DFT results

compound & symmetry & system & method & result & measured \\
\hline
Ba$_{2}$AlSi & Amm2 & - & r2SCAN meta-GGA & computed E$_{gap}$ 0.00 eV & - \\
cadmium orthoborate(110) surface & P$\bar{1}$ & - & r2SCAN meta-GGA & E$_{surf}$ 0.80 J/m² & - \\
InGaS3 & Cmc21 & - & HSE06 hybrid DFT & computed direct gap E$_{g}$^dir 2.74 eV; computed band gap in the presence of spin-orbit coupling 2.59 eV & InGaS3 (P61): band gap 2.73 eV (imaging spectroscopic ellipsometry) \\
Sr$_{5}$Sb$_{2}$O$_{2}$ & Ima2 & Cu atom occupying a Sr lattice site & r²SCAN+rVV10, against HSE06's band edges & E$_{A}$ − E$_{V}$ 0.20 eV; deepest defect level measured from the nearest band edge 0.20 eV & - \\
Zn$_{4}$V$_{2}$O$_{9}$ & P2$_{1}$ & Na atom occupying a Zn lattice site & r²SCAN, against HSE06's band edges & E$_{A}$ − E$_{V}$ 0.82 eV; deepest defect level measured from the nearest band edge 0.82 eV; defect emission peak energy 2.15 eV; classical capture barrier 1.13 eV & - \\
Mo$_{36}$CuGa$_{18}$C$_{18}$ & Amm2 & no spin & r2SCAN meta-GGA & formation energy per atom -0.10 eV/atom & - \\
BiGaO$_{3}$(100) surface & Pnma & against: CdTe & r²SCAN+U+rVV10 & IE (semilocal DFT) 5.95 eV; depth of the conduction band minimum below the vacuum level in semilocal DFT 2.59 eV & - \\
La7Ga16ZrO36 & P1 & - & r2SCAN meta-GGA & density 5.91 g/cm3; E$_{compound}$ − E$_{competing}$ phases 78 meV/atom; E$_{coh}$ per atom 5.61 eV/atom & - \\